At the MACE-MPA-0 (machine-learned potential) level, M'-LuTaO4 (P2/c) (remark: doubtful: this method may have relaxed the cell to another structure than the given one) shows a volume of 12.6 Å³/atom. Measurements on it find a volume of 11.92 Å³/atom (diffraction). At the PET-OMat-S (machine-learned potential) level, BRh2Zn (No. 63) shows a volume of 12.2 Å³/atom. According to DFT (r2SCAN), CaLuO4Y (No. 36) has a volume of 13.8 Å³/atom. At the DFT (r2SCAN) level, Pd2Cd3In3 (Amm2) shows a volume of 20.8 Å³/atom. According to MACE-MPA-0 (machine-learned potential), Cs2RbS2Se2Ta (No. 42) has a volume of 38.6 Å³/atom. At the MACE-MPA-0+D3(BJ) (machine-learned potential) level, Ca2LaInS4 (P2/m) shows a volume of 24.4 Å³/atom. At the DFT (r2SCAN) level, clinopyroxene CaFeGe2O6 shows a volume of 12.1 Å³/atom. At the PET-OMAD-S (machine-learned potential) level, AgBaPdSr (No. 216) shows a volume of 28.0 Å³/atom. According to DFT (r2SCAN), AlGa2Hf2NiRu2Ti (No. 6) has a volume of 15.6 Å³/atom. According to HSE12s, Cu4In5Sn3 (No. 121) has a volume of 21.7 Å³/atom. According to DFT (r2SCAN), CoEuRuSi2 (No. 119) has a volume of 16.4 Å³/atom. At the DFT-PBEsol level, GaPSi (No. 8) shows a volume of 20.1 Å³/atom. According to SevenNet-0 (machine-learned potential), AlInMg (No. 129) (remark: doubtful: it relaxed to a cell whose proportions differ from the given one's by over 8%) has a volume of 21.9 Å³/atom. According to DFT (r2SCAN), Cu4La3Ru2 (No. 12) has a volume of 20.8 Å³/atom. At the hybrid DFT (HSE06) level, MgLaZnIn (F-43m) shows a volume of 24.7 Å³/atom. At the HSE12 level, FeMnMo2V4 (No. 25) shows a volume of 12.8 Å³/atom.